DFT results

According to HSE06 hybrid DFT, AuSr2N in R-3m, no. 166 has a calculated energy band gap of 1.2 eV.
According to DFT (PBEsol), Au2RuY3 in P4/mmm, no. 123 has a C33 of 156.9 GPa, a C44 of 39.41 GPa, a Drude plasma energy ħω_p averaged over directions of 4.809 eV, a basal-plane Drude plasma energy ħω_p of 4.770 eV, an intraband plasma frequency ωp (E ∥ c) of 4.885 eV and a direction-averaged resistivity scaling figure of merit (ρ0λ) of 12.79 10⁻¹⁶ Ω m².
According to HSE06 hybrid DFT, MgCd2HgSSe3 in Pm has a length of lattice vector a of 7.367 angstrom, a unit cell dimension b of 4.281 angstrom, a unit-cell edge length c of 7.394 angstrom, a density of 5.422 g/cm³, an average distance from each atom to its closest neighbor of 2.571 angstrom and an angle β between the conventional lattice vectors a and c of 109.3 °.
At the rVV10 level, BaAg2PtAu in I4mm shows a formation enthalpy of -0.4 eV/atom.
According to PET-OMat-S (machine-learned potential), CdLiSBr in P3m1, no. 156 has a compression modulus of 32 GPa.
In the lab, MgSe (rock salt, Fm-3m) shows a refractive index of 2.44 (at 589 nm). At the HSE06+BSE level, zinc blende MgSe in F-43m, no. 216 shows an index of refraction at 589 nm (excitons included) of 2.388.
According to PET-OMAD-S (machine-learned potential), GaGeSb in P-3m1, no. 164 has a G_Hill of 25.25 GPa, a Young's modulus (Voigt–Reuss–Hill average) of 64.67 GPa, a C11 of 85.72 GPa, a C12 of 31.67 GPa, a C13 of 27.72 GPa and a C33 of 96.83 GPa.
At the r²SCAN+D3(BJ) level, 2Ha-TaSe2 (strained +3.38% in shear between [1-100] and [0001]) (remark: without LO-TO splitting) shows a highest phonon wavenumber at q = 0 (without LO–TO splitting) of 267 cm⁻¹.
At the r2SCAN meta-GGA level, Ag7Co in I4/mmm, no. 139 (remark: not the ground state) shows a formation enthalpy of 0.1 eV/atom.
According to PBEsol+DMFT, SnNiO3 in R-3, no. 148 (uniaxially strained by -2.25% along [11-20], zero transverse strain) has a calculated energy band gap of 3.3 eV.
According to DFT (PBEsol), Zr2HfN in C2, no. 5 (remark: without LO-TO splitting) has a highest phonon wavenumber at q = 0 (without LO–TO splitting) of 521 cm⁻¹.
At the DFT (PBEsol) level, AgPtTi4 in Cmmm, no. 65 (remark: without LO-TO splitting) shows a highest phonon wavenumber at q = 0 (without LO–TO splitting) of 310 cm⁻¹.
According to HSE06+D3, GaSF in R3m, no. 160 (at p = 2 GPa) has a lowest ω_opt(Γ) (< 0 if imaginary) of 110.0 cm⁻¹.
According to vdW-DF2, Ga2MnSe4 in I-4, no. 82 has a formation enthalpy of -0.6 eV/atom.
At the r2SCAN meta-GGA level, Sn2In7 in P-31m, no. 162 ((11-20) plane strained biaxially by -0.8%) shows a relative change in the (11-20) interplanar spacing of 0.790 %.
At the r2SCAN meta-GGA level, SrCaPBr in R3m shows a density of 3.350 g/cm³, an average distance from each atom to its closest neighbor of 2.991 angstrom, a length of lattice vector a of 4.350 angstrom, a unit-cell edge length c of 21.65 angstrom and a P-site bond length averaged over the 6 nearest neighbours of 2.921 angstrom.
At the DFT (PBEsol) level, Ti2TaN3 in I4/mmm shows a C33 of 693.8 GPa, a C44 of 140.4 GPa, an isotropic Poisson ratio (VRH) of 0.255, a longitudinal sound speed in the polycrystalline material of 7.908 km/s, a S-wave velocity of the polycrystalline material of 4.533 km/s and a ΘD (elastic) of 701.5 K.
At the HSE06 hybrid DFT level, GaHf5N4 in I4/m, no. 87 (at p = 6 GPa) shows a volume of 13 A^3/atom.
At the HSE06 hybrid DFT level, GaPdTiLi in F-43m, no. 216 shows a calculated energy band gap of 1.1 eV.
According to MACE-MPA-0 (machine-learned potential), L10 FeNi (+3% uniaxial strain parallel to [100]) has a lowest ω_opt(Γ) (< 0 if imaginary) of 166.8 cm⁻¹.
Experimentally, unstrained SrSiO3 (C2/c) has a volume of 14.92 Å³/atom (293 K, diffraction). According to r²SCAN+rVV10, SrSiO3 in Pm-3m, no. 221 (-1.5% uniaxial strain parallel to [110]) has a volume of 10 A^3/atom.
According to r2SCAN meta-GGA, VYN2 in P63/mmc, no. 194 (cell parameters taken from YNbN2) has an average distance from each atom to its closest neighbor of 2.264 angstrom and a V-site bond length averaged over the 6 nearest neighbours of 2.222 angstrom.
According to HSE06 hybrid DFT, Ga3Os in P42/mnm, no. 136 (at p = 9 GPa) has a calculated energy band gap of 1.1 eV.
According to HSE06 hybrid DFT, Mn2CaNP in Cmcm, no. 63 has a magnetic moment per atom of 1.1 Bohr magnetons per atom.
At the r2SCAN meta-GGA level, CsNaPH in P3m1 shows an ε(0) of 9.
According to vdW-DF-cx, Pd5FePt2 in I4/mmm, no. 139 (remark: doubtful: it includes the strain energy of another functional's geometry) has a mixing enthalpy with respect to Pm-3m PtPd3 and Pm-3m PtFe3 of -45.01 meV per atom.
According to r2SCAN meta-GGA, Ta2AlTiC4 in P2/m, no. 10 has an electrical resistivity at 300 K of 18 uOhm cm.
At the r²SCAN+D3(BJ) level, PtTiSSe3 in Pm, no. 6 shows a volume of 21 A^3/atom.
At the r2SCAN meta-GGA level, Zn3Cd3S2Te4 in P3m1, no. 156 shows a CBM effective mass of 0.13 m₀.
According to optB86b-vdW, BiLuO2 in R-3m, no. 166 has a DOS near EF (about ±0.4 eV) of 0.169 states/eV per atom.
At the HSE06 hybrid DFT level, K2GeCl6 in I4/m, no. 87 (strained +1.5% in shear between [100] and [001]) shows a calculated energy band gap of 3.3 eV.
According to B3PW91, CS2 in R-3c, no. 167 (at p = 8 GPa) has a calculated energy band gap of 2.8 eV.